Computed values

Formula	Space group	System	Method	Remark	Result	expt.
V₃Cr₂W₇	Immm, No. 71	+3.6% biaxial strain in the (100) plane, other dimensions held	PET-OMAD-S (machine-learned potential)	-	total energy per atom referenced to zero strain 60.94 meV per atom; average in-plane stress (σ_xx + σ_yy)/2 (tensile > 0) 17.71 GPa	-
CsAuPbTe₂	Cmme, No. 67	-	HSE06	-	formation enthalpy -0.6 eV/atom	-
hexagonal FeGe	P6/mmm	-	r2SCAN	-	average volume per atom 15 Å3/atom	FeGe (P213): volume = 12.89 Å³/atom (diffraction)
ordered GaP₀.₅As₀.₂₅Sb₀.₂₅	Pmm2, No. 25	-	GFN1-xTB (tight binding)	-	average volume per atom 24 Å3/atom	-
Ca₂PdCu	Fm-3m, No. 225	-	PET-OMat-S (machine-learned potential)	-	formation enthalpy -0.4 eV/atom	-
stannite Cu₂CdGeSe₄	I-42m, No. 121	+0.8% uniaxial strain along [100]	HSE06	-	computed electronic band gap 0.9 eV	unstrained Cu2CdGeSe4 (tetragonal stannite, I-42m): band gap = 1.2 eV (single crystal, 300 K, optical absorption)
CaAsH	P21/m	-	PBEsol+SOC	-	computed electronic band gap 0.0 eV	-
AlB2-type TaB₂	P6/mmm, No. 191	-	AM05	-	density of states N(E) averaged over approximately E_F ± 0.4 eV 0.320 states/eV per atom	-
ScIrSn	F-43m, No. 216	-	rev-vdW-DF2	-	lowest zone-centre optic mode frequency (negative when imaginary) 132.2 1/cm	-
Ruddlesden–Popper Sr₃Ti₂O₇	I4/mmm, No. 139	+0.75% shear strain between [100] and [001]	HSE06	-	computed electronic band gap 3.4 eV	unstrained Sr3Ti2O7 (I4/mmm): band gap = 3.14 eV (powder, UV-visible diffuse reflectance)
Ru₂IrNi₂Al₅	P4mm, No. 99	-	rVV10	-	density of states N(E) averaged over approximately E_F ± 0.2 eV 0.423 states/eV per atom	-
TaRuCoCu	F-43m	-	r2SCAN+rVV10	-	average volume per atom 13 Å3/atom	-
ordered SiSe₁.₇₅S₀.₂₅	P3m1, No. 156	-	LDA	-	B_0 42 GPa	-
CaPdTe	I41md	-	PET-OMAD-S (machine-learned potential)	without LO-TO splitting	top zone-centre optical mode 221 1/cm	-
AgAl₅	Pmmm, No. 47	-	HSEsol	-	average volume per atom 16 Å3/atom	-
MgPd₂Ag₃	P6/mmm, No. 191	-	r2SCAN+SOC	-	average volume per atom 19 Å3/atom	-